hcp Co in P63/mmc, at 10 GPa by DFT (LDA) => DOS near E_F (about ±0.2 eV) 0.915 states/eV per atom, spin polarisation near the Fermi level -43.98 %, highest spin moment of any atom 1.550 Bohr magnetons; vs observed: Co (P63/mmc) at ambient pressure: ordered moment = 1.71 μB (powder, for Co)
PtCoGeSi in Pm by DFT-PBE => DOS near E_F (about ±0.2 eV) 0.257 states/eV per atom
LiVO2 in R-3m by DFT-PBE => DOS near E_F (about ±0.2 eV) 0.572 states/eV per atom, average v_F 2.697 10⁵ m/s
Co2PdPtCu4 in P4mm, at p = 15 GPa by LAK => DOS near E_F (about ±0.2 eV) 0.474 states/eV per atom, spin polarisation near the Fermi level -40.29 %, highest spin moment of any atom 2.049 Bohr magnetons
CoPtCu in P3m1, +1.6% biaxial strain in the (0001) plane, other dimensions held by DFT-PBE => DOS near E_F (about ±0.2 eV) 0.986 states/eV per atom, average v_F 3.480 10⁵ m/s, spin polarisation near the Fermi level -63.85 %, highest spin moment of any atom 1.784 Bohr magnetons
TiNbO4 in Cmmm by revPBE => DOS near E_F (about ±0.2 eV) 0.568 states/eV per atom
CrB-type CaSi in Cmcm, at 4 GPa by DFT-PBEsol => DOS near E_F (about ±0.2 eV) 0.459 states/eV per atom, melting point 1732 K; vs observed: CaSi (Cmcm) at ambient pressure: melting point = 1324 °C
FeAs in F-43m by DFT (LDA) => DOS near E_F (about ±0.2 eV) 0.804 states/eV per atom, average v_F 3.582 10⁵ m/s
InSn in P63/mmc, +1% biaxial strain in the (11-20) plane by PBE+D3(BJ) => DOS near E_F (about ±0.2 eV) 0.556 states/eV per atom, elastic strain energy 0.646 meV/atom, average in-plane stress (σ_xx + σ_yy)/2 (tensile > 0) 0.362 GPa
Cd2PbP2 in P-4m2, with the lattice vectors of Mg2PbP2 by DFT (LDA) => DOS near E_F (about ±0.2 eV) 0.452 states/eV per atom
MoReS4, two-dimensional (2D) nanosheet, biaxially strained in plane by +3% by LDA (VWN) => DOS near E_F (about ±0.2 eV) 0.572 states/eV per atom
Pt3PdGe2Si2 in Pm, with the lattice vectors of Pt3NiGe2Si2 by DFT-PBEsol => DOS near E_F (about ±0.2 eV) 0.227 states/eV per atom
cubic perovskite CaNbO3 in Pm-3m by DFT (r2SCAN) => DOS near E_F (about ±0.2 eV) 0.233 states/eV per atom
ScZnTlC2 in P-4m2, at p = 15 GPa by DFT (LDA) (remark: doubtful) => DOS near E_F (about ±0.2 eV) 0.088 states/eV per atom
Sn2GeAl5 in P3m1 by DFT (r2SCAN) => DOS near E_F (about ±0.2 eV) 0.376 states/eV per atom
Cu2SiO4 in I-42m by PBE+U => DOS near E_F (about ±0.2 eV) 0.401 states/eV per atom